First-principles data

Formula & Symmetry & Case & Method & Remark & Result & experimental value \\
\hline
C$_2$H$_6$Se$_6$ & P2$_1$/c & ε = -1.5% along [010], all other strain components zero & PBE0 & - & computed direct band gap 2.035 eV & - \\
CH$_4$N$_2$Se & Pmc2$_1$ & - & evGW0@r2SCAN & - & computed direct band gap 5.694 eV & - \\
KInI3 & R3 & - & r2SCAN0 & - & computed direct band gap 2.693 eV & - \\
gallium(II) bromide & C2/m & - & rev-vdW-DF2 & - & computed direct band gap 2.195 eV & - \\
8H-SiC & P63mc & - & mBJ & - & computed direct band gap 3.865 eV & SiC (cubic, F-43m): smallest direct gap 6.0 eV (300 K) \\
Sr4CrFeO6 & C2/m & +1.6% uniaxial strain along [001], other dimensions held & hybrid DFT (HSE06) & - & computed direct band gap 1.860 eV; largest local magnetic moment (spin contribution) 3.604 μ_B & - \\
As$_4$SO$_7$ & P-1 & 1.5 GPa & HSE06+D3(BJ) & - & computed direct band gap 4.069 eV & - \\
AlSeCl & Pmmn & 1.5 GPa & HSE06+D3 & - & computed direct band gap 2.257 eV & - \\
Y3Ta2N5O2 & I4/mmm & - & hybrid DFT (HSE06) & - & computed direct band gap 1.396 eV & - \\
Al$_4$NP$_2$As & P3m1 & in the Ga$_4$NP$_2$As lattice & hybrid DFT (HSE06) & - & computed direct band gap 0.471 eV & - \\
Zn$_4$Si$_3$GeO$_{12}$ & P-1 & 2.5 GPa & hybrid DFT (HSE06) & - & computed direct band gap 5.418 eV & - \\
In$_2$AlPAs$_2$ & Pm & - & DFT (PBEsol) & - & computed direct band gap 0.405 eV & - \\
trigonal potassium fluorogermanate & - & +2.4% (0001) biaxial strain & HSE06@PBE & - & computed direct band gap 8.345 eV & - \\
C$_4$H$_6$O$_2$ & P2$_1$/c & 6 GPa & HSE06+D3 & - & computed direct band gap 6.598 eV; directionally averaged hole effective mass (harmonic mean) 3.014 m0 & - \\
cubic GeTe & Fm-3m & at 4 GPa & HSEsol & doubtful: the result may have an error that comes from the set-up or the analysis & computed direct band gap 0.183 eV & - \\
C4H10N4S2 & P21/c & - & r2SCAN+D3(BJ) & - & computed direct band gap 3.741 eV & - \\
indium niobate & P2/c & - & DSH & - & computed direct band gap 5.959 eV & - \\
MgCdSeTe & R3m & -2% (10-10) biaxial strain & GW (G₀W₀@r2SCAN) & - & computed direct band gap 2.155 eV & - \\
Ca$_2$Ga$_2$O$_5$ & Ima2 & ε = +2.4% along [010], all other strain components zero & hybrid DFT (HSE06) & - & computed direct band gap 3.694 eV; median photon energy of the optical transitions 10.66 eV & - \\
MgIn$_2$HfO$_6$ & R-3 & - & hybrid DFT (HSE06) & - & computed direct band gap 4.325 eV; directionally averaged hole effective mass (harmonic mean) 1.581 m0 & - \\
mercurous azide & P2$_1$/c & 2 GPa & r2SCAN+D4 & - & computed direct band gap 2.773 eV & - \\
C$_9$H$_9$ClN$_2$O$_2$ & P-1 & ε$_{biax}$ = +2.4% in the (001) plane, all other strains zero & optB88-vdW & - & computed direct band gap 2.539 eV & - \\
stannite copper cadmium germanium selenide & - & -4.5% (100) biaxial strain & r2SCAN0 & - & computed direct band gap 1.676 eV & unstrained Cu2CdGeSe4 (I-42m): band gap 1.14 eV (powder, external quantum efficiency edge) \\
ilmenite-type zinc metatitanate & - & under uniaxial strain of -0.5% in the [0001] direction & DFT (LDA) & - & computed direct band gap 3.074 eV & unstrained ZnTiO3 (R-3): band gap 3.1 eV \\